First-principles data

Within HISS, MnSiN2 (P63/mmc) (on the lattice of MnCN2) is found to have a calculated band-gap energy of 0.00 eV. Measurements on unstrained MnSiN2 (Pna21) find a band gap of 3.5 eV (powder, diffuse reflectance).